First-principles data

formula  space group  case  functional  theoretical lowest direct band-gap energy E$_{dir}$ [eV]  lab value
Zr$_2$SSe$_3$  -  sheet  MS2  0.708  -
fluorite ZrO$_2$  -  -  GW (G0W0 from PBE)  5.084  ZrO2 (monoclinic, P21/c): smallest direct gap 5.3 eV (electron energy loss spectroscopy)
Bi$_2$As$_2$SeTe$_5$  -  sheet, lattice fixed to that of Bi$_2$Sb$_2$SeTe$_5$  HSE06  1.290  -
tetragonal Ba$_2$SrPbHf$_4$O$_{12}$  I4/mmm  uniaxial [100] strain of -2.4%  HSE06@PBE  5.433  -
monoclinic ThCN  C2/m  -2% equibiaxial strain in (100)  LDA  1.482  -
InGa3S4  P3m1  -  r²SCAN+D3(BJ)  1.704  -
Si3N4  Fd-3m  on the lattice of Ge3N4  HSE06@PBE  4.088  unstrained Si3N4 (c (cubic), Fd-3m): band gap 4.8 eV
sodium bismuth fluoride  R3̄m  -  HSE06@PBE  6.056  -